PBEsol predicts that Cu2ZnIn2Se3S2 [Cm] has a V/N of 22 A^3/atom. r²SCAN+SOC gives Ta$_{2}$TiSi$_{2}$C$_{5}$ [P3m1] a V/N of 12 A^3/atom. r2SCAN predicts that AuMg$_{2}$As [Fm$\bar{3}$m] has a V/N of 18 A^3/atom. LDA predicts that AlAuS$_{2}$ [I$\bar{4}$2d] has a V/N of 20 A^3/atom. r2SCAN gives HfRh3 [R-3m] a V/N of 15 A^3/atom. As measured, HfRh3 (Pm-3m) has a volume of 14.96 Å³/atom (diffraction). HSE06 predicts that Li$_{3}$Pt [Pmmm] has a V/N of 14 A^3/atom. PBEsol predicts that TaB [Cmcm] has a V/N of 11 A^3/atom. In the lab, it shows a volume of 11.21 Å³/atom (diffraction). r2SCAN predicts that ordered Mg$_{0.25}$Hg$_{0.75}$Te [P3m1] has a V/N of 35 A^3/atom.